Formula	Symmetry	System	experiment	Functional	Remark	Result
Cu2HgSiSeS2Te	Cm	-	-	DFT-PBEsol	without LO-TO splitting	top zone-centre optical mode 445 cm-1
alpha-GeSe	Pnma	-1% uniaxial strain along [010]	-	r2SCAN+rVV10	-	d<sub>max</sub> from Se to its first coordination shell 2.559 Å; average transverse strain 0.510 %
NbTe<sub>2</sub>H	R3m	-	-	SOGGA	doubtful: it includes the strain energy of another functional's geometry	ΔH<sub>f</sub> -0.54 eV atom⁻¹
B2 AlIr	-	uniaxial [001] strain of -0.75%	-	PET-OMat-S (machine-learned potential)	-	frequency of the lowest Γ-point optical mode (negative values denote imaginary frequencies) 279.6 cm-1
AgCuSc	I4mm	-	-	PET-OMat-S (machine-learned potential)	-	G<sub>Hill</sub> 38.40 GPa; Hill Young's modulus E<sub>H</sub> 101.2 GPa; elastic constant C<sub>11</sub> 114.8 GPa; elastic constant C<sub>12</sub> 87.73 GPa; elastic constant C<sub>13</sub> 69.01 GPa; elastic constant C<sub>33</sub> 156.3 GPa
AuBa<sub>2</sub>P	Fm-3m	-	-	DFT (LDA)	-	elastic constant C<sub>44</sub> 24.33 GPa; Poisson's ratio (Voigt–Reuss–Hill average) 0.269; speed of sound (longitudinal, polycrystalline) 3.384 km/s; S-wave velocity of the polycrystalline material 1.902 km/s; Debye temperature derived from elastic moduli 206.5 K
Au2ZnSiTe4	I-4	-	-	optPBE-vdW	-	cell volume per atom 30.6 Å^3/atom
m-HfO<sub>2</sub>	-	at a pressure of 6 GPa	HfO2 (monoclinic, P21/c) at ambient pressure: band gap = 5.7 eV	AM05	-	calculated VBM–CBM gap 4.16 eV
SnMnS<sub>4</sub>	P2/m	+4.5% shear deformation between [010] and [001]	-	r2SCAN+rVV10	-	calculated VBM–CBM gap 0.00 eV
Ba2Hg	I4/mmm	-	-	HISS	without LO-TO splitting	top zone-centre optical mode 85 cm-1
LaScPd2	P4/mmm	-	-	DFT-r2SCAN	-	cell volume per atom 20.9 Å^3/atom
Cd8S5Te3	P3m1	-	-	DFT-PBEsol	without LO-TO splitting	top zone-centre optical mode 286 cm-1
Zn<sub>4</sub>Pd<sub>2</sub>LaCa<sub>3</sub>	C2	-	-	DFT-PBEsol	-	electronic DOS in a window of about ±0.4 eV centered on the Fermi energy 0.547 states/eV per atom; G<sub>Hill</sub> 24.29 GPa; Hill Young's modulus E<sub>H</sub> 63.96 GPa; max. Γ phonon freq. (computed cell) 238.8 cm-1; ΔH<sub>mix</sub> relative to Ca<sub>2</sub>PdZn<sub>2</sub> (Immm) and La<sub>2</sub>PdZn<sub>2</sub> (Immm) 4.978 meV atom⁻¹; Poisson's ratio (Voigt–Reuss–Hill average) 0.317
AgLuFr<sub>2</sub>Br<sub>6</sub>	Fm-3m	uniaxial [110] strain of -0.75%	-	r2SCAN+D3(BJ)-ATM	-	cell volume per atom 34.6 Å^3/atom
Ca<sub>4</sub>PBiBrCl	P2/m	-	-	DFT-PBEsol	-	cell volume per atom 28.3 Å^3/atom
GeCrTe<sub>3</sub>	R-3	-	saturation moment per atom = 0.6 μB (layered van der Waals honeycomb, single crystal, 2 K, isothermal magnetization)	TM	-	net magnetization 0.60 μB/atom